DFT results

CoCu (No. 194) by DFT (PBEsol) => E_form 0.16 eV/atom
Mn2HgS3 (No. 44) by PET-OMat-S (machine-learned potential) => E_form -0.41 eV/atom
Ni3In2Bi2 (C2/m) by SevenNet-l3i5 (machine-learned potential) => E_form -0.07 eV/atom
TiNiGe2 (No. 31) by DFT (LDA) (remark: doubtful: it includes the strain energy of another functional's geometry) => E_form -0.31 eV/atom
gamma-TiAl (P4/mmm) by DFT (LDA) (remark: doubtful: it includes the strain energy of another functional's geometry) => E_form -0.43 eV/atom; vs experimental value: formation enthalpy = -72.7 kJ/mol, or -0.377 eV per atom
LiMnS2 (No. 166) by DFT (PBE) (remark: not the ground state) => E_form -0.85 eV/atom
AuCu3-type lanthanum tristannide by PET-OMat-S (machine-learned potential) => E_form -0.58 eV/atom; vs experimental value: formation enthalpy = -253.6 kJ/mol, or -0.6571 eV/atom
Mg2Zn2SiGeO8 (No. 8) by DFT (r2SCAN) => E_form -2.35 eV/atom